Computed values

Q: What does DFT-PBEsol give for hcp Re (remark: without LO-TO splitting)?
A: The highest phonon wavenumber at q = 0 (without LO–TO splitting) is 116 cm-1.

Q: What does DFT-PBEsol give for AlB2-type TaB2 (P6/mmm) (remark: without LO-TO splitting)?
A: The highest phonon wavenumber at q = 0 (without LO–TO splitting) is 818 cm-1.

Task: estimate the PET-OMAD-S (machine-learned potential) result for cubic ZrOS (remark: without LO-TO splitting).
Answer: highest phonon wavenumber at q = 0 (without LO–TO splitting) 574 cm-1

When KF (Fm-3m) at ambient pressure is measured, the highest zone-centre phonon is 185.8 cm⁻¹.
Q: What does AM05 give for B1 KF (at 5 GPa) (remark: without LO-TO splitting)?
A: The highest phonon wavenumber at q = 0 (without LO–TO splitting) is 235 cm-1.

Task: estimate the AM05 result for LuBr2 (Fm-3m) (remark: without LO-TO splitting).
Answer: highest phonon wavenumber at q = 0 (without LO–TO splitting) 158 cm-1

Task: estimate the CHGNet 0.3.0 (machine-learned potential) result for hcp Hf (P63/mmc) (at 4 GPa) (remark: without LO-TO splitting).
Answer: highest phonon wavenumber at q = 0 (without LO–TO splitting) 99 cm-1

Task: estimate the DFT-PBEsol result for C15 ScAl2 (Fd-3m) (remark: without LO-TO splitting).
Answer: highest phonon wavenumber at q = 0 (without LO–TO splitting) 475 cm-1

Q: What does PET-OMat-S (machine-learned potential) give for ordered Ga0.25Al0.75Sb0.5As0.5 (P-4m2) (remark: without LO-TO splitting)?
A: The highest phonon wavenumber at q = 0 (without LO–TO splitting) is 350 cm-1.

Task: estimate the DFT-PBEsol result for Ir3Si (Pm-3m) (remark: without LO-TO splitting).
Answer: highest phonon wavenumber at q = 0 (without LO–TO splitting) 213 cm-1

Q: What does DFT-PBEsol give for NaTl-type LiGa (-2% biaxial strain in the (001) plane) (remark: without LO-TO splitting)?
A: The highest phonon wavenumber at q = 0 (without LO–TO splitting) is 378 cm-1.

Experiment gives PbF2 (Fm-3m) at ambient pressure a highest zone-centre phonon of 257 cm⁻¹ (300 K, Raman scattering).
Q: What does PET-OMAD-S (machine-learned potential) give for PbF2 (Fm-3m) (at 20 GPa) (remark: without LO-TO splitting)?
A: The highest phonon wavenumber at q = 0 (without LO–TO splitting) is 335 cm-1.

Task: estimate the PET-OMAD-S (machine-learned potential) result for HfSiS (P4/nmm) (remark: without LO-TO splitting).
Answer: highest phonon wavenumber at q = 0 (without LO–TO splitting) 373 cm-1